Computed values

Measurements on KF (Fm-3m) find a shear modulus of 16 GPa, a Young's modulus of 41 GPa, a C11 of 65.6 GPa (single crystal, 300 K), a C12 of 14.6 GPa (single crystal, 300 K), a C44 of 12.32 GPa (cubic, single crystal, 295 K) and a Poisson's ratio of 0.28. We ran PET-OMAD-S (machine-learned potential) on rock-salt potassium fluoride and found that its Hill-averaged shear modulus G_H is 17.92 GPa, its Young's modulus (Voigt–Reuss–Hill average) is 45.15 GPa, its single-crystal elastic constant C11 is 66.11 GPa, its single-crystal elastic constant C12 is 13.95 GPa, its single-crystal elastic constant C44 is 13.88 GPa and its ν_VRH is 0.260.
When Nb6SnPb in Pm-3, cubic is calculated with PET-MAD-S 1.6 (machine-learned potential), the Hill-averaged shear modulus G_H is 57.82 GPa, the Young's modulus (Voigt–Reuss–Hill average) is 152.3 GPa, the highest phonon frequency at q = 0 for the cell used in the calculation is 196.4 cm-1, the ν_VRH is 0.318, the longitudinal wave velocity of the polycrystalline aggregate is 4.731 km/s and the speed of sound (shear waves, polycrystal) is 2.447 km/s.
We ran PBEsol on Ruddlesden-Popper barium orthostannate in I4/mmm, tetragonal and found that its Hill-averaged shear modulus G_H is 54.57 GPa, its Young's modulus (Voigt–Reuss–Hill average) is 140.5 GPa, its single-crystal elastic constant C11 is 195.0 GPa, its single-crystal elastic constant C12 is 53.18 GPa and its single-crystal elastic constant C13 is 72.54 GPa.
When CaMg2P2 in P-3m1 is calculated with PET-OMat-S (machine-learned potential), the Hill-averaged shear modulus G_H is 40.39 GPa, the Young's modulus (Voigt–Reuss–Hill average) is 97.86 GPa, the single-crystal elastic constant C11 is 115.5 GPa, the single-crystal elastic constant C12 is 37.83 GPa, the single-crystal elastic constant C13 is 27.91 GPa and the single-crystal elastic constant C33 is 94.31 GPa.
When RhPtCuAl3 in P4mm, tetragonal is calculated with PET-OMat-S (machine-learned potential) (remark: doubtful: the cell is unstable against strain in DFT), the Hill-averaged shear modulus G_H is 38.07 GPa, the Young's modulus (Voigt–Reuss–Hill average) is 105.7 GPa, the single-crystal elastic constant C11 is 168.2 GPa, the single-crystal elastic constant C12 is 158.2 GPa, the single-crystal elastic constant C13 is 141.3 GPa and the single-crystal elastic constant C33 is 194.2 GPa.
Experimentally, NaBr (Fm-3m) has a shear modulus of 11.6 GPa, a Young's modulus of 28 GPa (cubic, polycrystal, 293 K), a C11 of 40.2 GPa (single crystal, 298 K), a C12 of 10.01 GPa (300 K), a C44 of 9.9 GPa (NaCl structure, single crystal, 298 K, adiabatic, ultrasonic) and a Poisson's ratio of 0.26 (cubic, 293 K, polycrystal average from single-crystal data). When NaCl-type sodium bromide is calculated with PBEsol, the Hill-averaged shear modulus G_H is 12.62 GPa, the Young's modulus (Voigt–Reuss–Hill average) is 31.90 GPa, the single-crystal elastic constant C11 is 48.32 GPa, the single-crystal elastic constant C12 is 9.67 GPa, the single-crystal elastic constant C44 is 9.42 GPa and the ν_VRH is 0.264.
We ran PET-OMAD-S (machine-learned potential) on Mg6SbAs3 in Cm, monoclinic and found that its Hill-averaged shear modulus G_H is 18.47 GPa, its Young's modulus (Voigt–Reuss–Hill average) is 49.27 GPa, its highest phonon frequency at q = 0 for the cell used in the calculation is 328.6 cm-1, its E_mix (ref. Mg3Sb2 and Mg3As2, both P-3m1) is 13.95 meV/atom, its ν_VRH is 0.334 and its longitudinal wave velocity of the polycrystalline aggregate is 4.480 km/s.
In the lab, LiCl (Fm-3m) shows a shear modulus of 19.26 GPa (rock salt, 295 K, Hill average of single-crystal constants, ultrasonic pulse), a Young's modulus of 47.97 GPa (NaCl structure, polycrystal, 298 K, Voigt-Reuss-Hill average of single-crystal constants, from single-crystal elastic constants), a C11 of 49.4 GPa (single crystal, 300 K), a C12 of 22.8 GPa (rock-salt, single crystal, 298 K) and a C44 of 24.95 GPa (B1, single crystal, 298 K, adiabatic). When rock-salt lithium chloride in Fm-3m, cubic is calculated with PBEsol, the Hill-averaged shear modulus G_H is 23.71 GPa, the Young's modulus (Voigt–Reuss–Hill average) is 58.05 GPa, the single-crystal elastic constant C11 is 63.43 GPa, the single-crystal elastic constant C12 is 20.92 GPa and the single-crystal elastic constant C44 is 25.50 GPa.
When lithium aluminum telluride in I-42d, tetragonal is calculated with PET-OMAD-S (machine-learned potential), the Hill-averaged shear modulus G_H is 11.05 GPa, the Young's modulus (Voigt–Reuss–Hill average) is 29.39 GPa, the single-crystal elastic constant C11 is 38.34 GPa, the single-crystal elastic constant C12 is 20.01 GPa, the single-crystal elastic constant C13 is 26.47 GPa and the single-crystal elastic constant C33 is 38.67 GPa.
We ran PBEsol on BeHgS2 in P-4m2, tetragonal and found that its Hill-averaged shear modulus G_H is 31.33 GPa, its Young's modulus (Voigt–Reuss–Hill average) is 82.66 GPa, its highest phonon frequency at q = 0 for the cell used in the calculation is 530.6 cm-1, its ν_VRH is 0.319, its longitudinal wave velocity of the polycrystalline aggregate is 4.454 km/s and its speed of sound (shear waves, polycrystal) is 2.296 km/s.
We ran MACE-MPA-0 (machine-learned potential) on strontium disilicide in P6/mmm, hexagonal and found that its Hill-averaged shear modulus G_H is 17.12 GPa, its Young's modulus (Voigt–Reuss–Hill average) is 45.98 GPa, its single-crystal elastic constant C11 is 72.03 GPa, its single-crystal elastic constant C12 is 60.56 GPa, its single-crystal elastic constant C13 is 27.40 GPa and its single-crystal elastic constant C33 is 71.20 GPa.
Experimentally, TiAl (P4/mmm) has a shear modulus of 58.5 GPa (single crystal, relaxed, resolved on {111}<11-2> slip system, from measured elastic constants) and a Young's modulus of 175.6 GPa. When titanium aluminide in P-3m1, trigonal is calculated with PET-OMAD-S (machine-learned potential), the Hill-averaged shear modulus G_H is 57.05 GPa, the Young's modulus (Voigt–Reuss–Hill average) is 141.6 GPa, the single-crystal elastic constant C11 is 161.9 GPa, the single-crystal elastic constant C12 is 62.00 GPa, the single-crystal elastic constant C13 is 40.85 GPa and the single-crystal elastic constant C33 is 208.8 GPa.